Calculated properties

1. PbCdS₂ (space group P3m1), in the unit cell of PbCdSe₂: GLLB-SC (remark: doubtful) direction-averaged hole mass m_h (harmonic mean) 1.010 m₀
2. RbLaAu₄O₈ (space group I4̄), -1.2% (001) biaxial strain: GGA-PBEsol (remark: doubtful) direction-averaged hole mass m_h (harmonic mean) 3.275 m₀
3. InMnCl3 (space group R3m): HSEsol (remark: not the ground state) maximum local spin moment 4.559 μB
4. LiGaSe₂ (space group R3m): GGA-PBE (remark: without LO-TO splitting) highest-frequency Γ mode without LO–TO splitting 404 cm⁻¹
5. MgNb₂O₆ (space group P4̄2₁m): GGA-PBEsol crystal density 4.922 g/cm³, mean nearest-neighbour distance 1.920 Å, lattice parameter a 4.714 Å, cell length c 9.294 Å; vs experimental value: MgNb2O6 (magnocolumbite, Pbcn): density 4.99 g/cm³
6. SnSi₅C₆ (space group Cm): GFN1-xTB (tight binding) lowest optical phonon frequency at Γ (imaginary shown as negative) 116.7 cm⁻¹
7. LuGaYN₃ (space group Imm2), under an applied pressure of 12 GPa: GGA-PBE CBM effective mass 0.32 m₀
8. HfZrRe₂Si₂ (space group Pm): SevenNet-0 (machine-learned potential) Hill shear modulus 51.39 GPa, VRH-averaged elastic modulus E 141.9 GPa, energy relative to the ordered Amm2 structure 0.752 meV/atom
9. D019 Fe3Sn (space group P63/mmc), -0.5% biaxial strain in the (0001) plane: GGA-PBE net magnetic moment μ 1.7 μB per atom; vs experimental value: Fe3Sn (P63/mmc): net moment 1.7 μB/atom (at 2 K, by SQUID magnetometry, on a single crystal)
10. ZrMoN₂ (space group P6̄): PET-OMat-S (machine-learned potential) lowest optical phonon frequency at Γ (imaginary shown as negative) 182.2 cm⁻¹
11. RuPdSi₂ (space group P2₁): r²SCAN ΔE_f -0.5 eV atom⁻¹
12. CsI (space group Fm3̄m), +1.5% (001) biaxial strain: r²SCAN lowest optical phonon frequency at Γ (imaginary shown as negative) 55.08 cm⁻¹